| Compound | Space group | Case | Theory | Remark | Result | experiment |
|---|---|---|---|---|---|---|
| MoS2 | P-6m2 | - | evGW@r²SCAN | - | theoretical band gap 1.5 eV | - |
| SrAsP2 | P-1 | on the lattice of BaAsP2 | HSE | - | bulk modulus 29 GPa | - |
| alpha-nickel(II) sulfide | P6₃/mmc, #194 | ε_biax = -0.75% in the (0001) plane | r²SCAN | - | volume 13 Å³ per atom | unstrained NiS (P63/mmc): volume 13.71 Å³/atom (300 K, diffraction) |
| Ga₄AlInN₆ | R3, #146 | - | PET-OMat-S+D3(BJ) (machine-learned potential) | - | lowest optical phonon at the zone centre (negative if imaginary) 125.1 cm⁻¹ | - |
| Ta₂MoO₆ | P-31m, #162 | - | r²SCAN+SOC | - | theoretical band gap 0.0 eV | - |
| Be₂Cd₃SSe₄ | I-4m2, #119 | ε_biax = +3% in the (001) plane | mBJ | - | theoretical band gap 2.3 eV | - |
| MgTaBi | P4/nmm | - | SG4 | - | lowest optical phonon at the zone centre (negative if imaginary) 37.79 cm⁻¹ | - |
| FrNa₂LiCu₂P₂ | C2/m, #12 | at 4 gigapascals | B3PW91 | doubtful | theoretical smallest direct gap 1.435 eV; median energy of the optical transitions 4.412 eV | - |
| Fe₅Si | P-62m, #189 | ε_biax = +1% in the (0001) plane | GGA-PBEsol | - | magnetic moment 0.7 μB per atom | - |
| V₃WSi₂C₆ | P3m1, #156 | P3m1 ordering, 33% unlike pairs | GGA-PBEsol | - | volume 11 Å³ per atom | - |
| FeRu₄In₅ | P4/mmm, #123 | - | MS-PBEl | - | volume 16 Å³ per atom | - |
| Ag₅PO₄Se | P4/nmm, #129 | - | GGA-PBEsol | - | volume 15 Å³ per atom | - |
| HgCd₇S₆Se₂ | P3m1, #156 | - | Stillinger-Weber (force field) | - | lowest optical phonon at the zone centre (negative if imaginary) 29.10 cm⁻¹ | - |
| H₆InGaN₂F₆ | Cm, #8 | ε_biax = +2% in the (001) plane | LDA | doubtful | hole mass (harmonic mean over directions) 4.517 m_e | - |
| Ba2Si3O8 | P21 | +1.5% biaxial strain in the (001) plane | HSEsol+SOC | doubtful | hole mass (harmonic mean over directions) 4.843 m_e | - |
| Hf₂Pd₂SiGe₃ | Amm2, #38 | - | r²SCAN | - | density 9.877 g/cm³; mean distance to the nearest neighbour 2.502 Å; lattice constant a 4.008 Å; lattice constant b 3.671 Å; lattice constant c 18.64 Å; mean distance from the Pd site to its 5 nearest neighbours 2.503 Å | - |
| Mo₃S₄Se₂ | - | sheet | GGA-PBEsol | - | work function 5.2 eV | - |
| La₄SbS₇ | P-4m2, #115 | - | r²SCAN+SOC | - | density of states within about 0.4 eV of the Fermi level 0.202 states/eV per atom | - |
| In₄BNP₄ | R3m, #160 | -1.2% [0001] uniaxial strain | PET-OMat-S+D3(BJ) (machine-learned potential) | - | energy relative to the unstrained cell 1.357 meV/atom; uniaxial stress, positive in tension -1.796 GPa | - |
| CsSrCaO₆I | R3, #146 | - | r²SCAN | doubtful: two programs disagree under PBEsol | formation energy -1.9 eV per atom | - |
| HfTa₂WC₃ | R3m, #160 | - | PET-OMat-S (machine-learned potential) | - | formation energy -0.6 eV per atom | - |
| Mg₂CdZnTe₄ | I-42m, #121 | ε_biax = +2% in the (001) plane | HSE | - | lattice constant a 6.540 Å; lattice constant c 24.91 Å; density 4.594 g/cm³; mean distance to the nearest neighbour 2.740 Å; shortest distance from Te to its first shell of neighbours 2.690 Å; longest distance from Te to its first shell of neighbours 2.844 Å | - |
| C₂₂H₈NiO₆S₁₂ | P2₁/c, #14 | - | rSCAN | - | theoretical smallest direct gap 0.613 eV | - |
| ScNiO₃ | Pnma, #62 | - | GGA-PBEsol | - | largest spin moment on one atom 0.696 μB | - |
| Cs3KF4 | R3m | - | GGA-PBEsol | doubtful | hole mass (harmonic mean over directions) 1.752 m_e | - |
| Na2InGaTe4 | Amm2 | - | HSE | - | theoretical band gap 1.2 eV | - |
| PbSn₄MgSe₆ | P2/m, #10 | - | r²SCAN | - | mean distance from the Mg site to its 6 nearest neighbours 2.844 Å | - |
| lanthanum oxyorthosilicate | C2/c, #15 | ε_biax = -1.5% in the (001) plane | HSE12s | - | theoretical band gap 5.8 eV | La2SiO5 (P21/c): optical gap 4.94 eV (undoped, indirect Tauc plot, diffuse reflectance) |
| ScTa₂Al₄ | I4/mmm, #139 | - | PET-MAD-S 1.6 (machine-learned potential) | - | shear modulus (Hill average) 82.01 GPa; Young's modulus (Hill average) 199.3 GPa; elastic constant C11 205.8 GPa; elastic constant C12 80.56 GPa; elastic constant C13 56.52 GPa; elastic constant C33 252.8 GPa | - |
| Ag2ZnI4 | Aem2 | - | GFN1-xTB (tight binding) | - | lowest optical phonon at the zone centre (negative if imaginary) 26.65 cm⁻¹ | - |
| Mo₄InAlC₂ | P-6m2, #187 | - | r²SCAN | - | density of states within about 0.2 eV of the Fermi level 0.527 states/eV per atom | - |
| Ru₂IrCo₃Ni₂ | Pmmm, #47 | ε_biax = +0.75% in the (001) plane | OFR2 | - | magnetic moment 0.8 μB per atom | - |